Calculations on monoclinic In15 Ir1 O40 Si8 in P2, monoclinic with r2SCANh yield an average volume per atom of 14.1 Å3/atom.
Calculations on tetragonal BaMg<sub>2</sub>Ga<sub>2</sub>N<sub>4</sub> (barium magnesium gallium nitride) in P4/m, tetragonal with r2SCAN+rVV10 yield an average volume per atom of 13.2 Å3/atom.
With DFT (r2SCAN), we obtain for InPO4 in Pmn21 an average volume per atom of 12.2 Å3/atom. Measurements on InPO4 (Cmcm) find a volume of 11.75 Å³/atom (diffraction).
Calculations on MnIn22SiAs8Se24 in Cm with r2SCAN+rVV10 yield an average volume per atom of 28.9 Å3/atom.
Calculations on orthorhombic As1 Ge4 O32 Rh1 Sn10 in Fmmm, orthorhombic with DFT (r2SCAN) yield an average volume per atom of 11.1 Å3/atom.
Calculations on Hf6OsSb2 in P-62m with DFT-PBEsol yield an average volume per atom of 20.6 Å3/atom.
With DFT (r2SCAN), we obtain for Ti4PdZnGa10 in P4/mmm an average volume per atom of 15.1 Å3/atom.
With DFT (r2SCAN), we obtain for cubic Mg-Pd-Hg compound MgPdHg<sub>2</sub> in Fm-3m, cubic an average volume per atom of 18.5 Å3/atom.
With DFT (r2SCAN), we obtain for hexagonal Co-Ni compound CoNi in P-6m2, hexagonal an average volume per atom of 10.6 Å3/atom.
With DFT (r2SCAN), we obtain for monoclinic BaAl<sub>2</sub>HfO<sub>6</sub> (barium aluminum hafnium oxide) in C2/c, monoclinic an average volume per atom of 14.0 Å3/atom.
With r2SCANh, we obtain for monoclinic Ni<sub>5</sub>Mo<sub>7</sub>O<sub>26</sub> (nickel molybdenum oxide) in P2, monoclinic an average volume per atom of 11.8 Å3/atom.
With r2SCAN+rVV10, we obtain for monoclinic Ba<sub>3</sub>SrC<sub>6</sub> (barium strontium carbide) in Pm, monoclinic an average volume per atom of 22.2 Å3/atom.
Calculations on triclinic CuPt<sub>7</sub>Sn<sub>8</sub>Te<sub>8</sub> (copper platinum tin telluride) in P1, triclinic with r2SCAN+rVV10 yield an average volume per atom of 23.1 Å3/atom.
With hybrid DFT (HSE06), we obtain for rhombohedral Ag<sub>3</sub>RhS<sub>3</sub> (silver rhodium sulfide) in R-3c, rhombohedral an average volume per atom of 21.1 Å3/atom.
Calculations on hexagonal V-Ir compound VIr<sub>3</sub> in P6<sub>3</sub>/mmc, hexagonal with DFT (r2SCAN) yield an average volume per atom of 13.8 Å3/atom. In the lab, VIr3 (Pm-3m) shows a volume of 13.83 Å³/atom (diffraction).
Calculations on monoclinic Ni1 O7 Se2 in C2/c, monoclinic with r2SCAN+U+rVV10 yield an average volume per atom of 13.9 Å3/atom.
With DFT-PBEsol, we obtain for orthorhombic Li-Cu-Zn compound LiCuZn<sub>4</sub> in Amm2, orthorhombic an average volume per atom of 13.0 Å3/atom.
With r2SCAN+rVV10, we obtain for trigonal CuCdZnTe<sub>3</sub> (copper cadmium zinc telluride) in P-3m1, trigonal an average volume per atom of 28.2 Å3/atom.
Calculations on rock-salt MnO in Fm-3m with r2SCAN+rVV10 yield an average volume per atom of 10.6 Å3/atom. Measurements on it find a volume of 10.96 Å³/atom (diffraction).
With r2SCAN+rVV10, we obtain for triclinic RbTmHfSe<sub>4</sub> (rubidium thulium hafnium selenide) in P-1, triclinic an average volume per atom of 31.3 Å3/atom.
Calculations on ilmenite-type CuVO<sub>3</sub> in R-3, rhombohedral with DFT (r2SCAN) yield an average volume per atom of 9.9 Å3/atom.
Calculations on TiRu2OsAl2 in P-3m1 with SCAN yield an average volume per atom of 13.5 Å3/atom.
With hybrid DFT (HSE06), we obtain for orthorhombic K<sub>2</sub>Se (dipotassium selenide) in Pnma, orthorhombic an average volume per atom of 34.6 Å3/atom. Measurements on K2Se (Fm-3m) find a volume of 37.69 Å³/atom (diffraction).
With DFT (r2SCAN), we obtain for monoclinic Ge2 Hf1 O6 in C2/c, monoclinic an average volume per atom of 14.0 Å3/atom.
With DFT (r2SCAN), we obtain for hexagonal Ti<sub>3</sub>WC<sub>4</sub> (titanium tungsten carbide) in P6<sub>3</sub>mc, hexagonal an average volume per atom of 10.1 Å3/atom.
With r2SCAN+U, we obtain for GdFeO3-type lanthanum vanadium trioxide an average volume per atom of 12.2 Å3/atom. In the lab, it shows a volume of 12.08 Å³/atom (diffraction).
With DFT (r2SCAN), we obtain for monoclinic As4 Si1 Sn1 Sr2 in C2/c, monoclinic an average volume per atom of 27.6 Å3/atom.
Calculations on orthorhombic HfTa<sub>5</sub>N<sub>10</sub> (hafnium tantalum nitride) in Amm2, orthorhombic with DFT (r2SCAN) yield an average volume per atom of 13.0 Å3/atom.
Calculations on WMo2C2O2 in R-3m with DFT-PBEsol yield an average volume per atom of 11.3 Å3/atom.
Calculations on tetragonal As3 In1 La3 Sb1 Sm1 in P4/nmm, tetragonal with DFT (r2SCAN) yield an average volume per atom of 29.8 Å3/atom.
Calculations on tetragonal Zr<sub>2</sub>TaSi<sub>2</sub> (zirconium tantalum silicide) in P4/mbm, tetragonal with DFT (r2SCAN) yield an average volume per atom of 17.6 Å3/atom.
With DFT (r2SCAN), we obtain for LiZn4AuSi4F30 in P-1 an average volume per atom of 11.2 Å3/atom.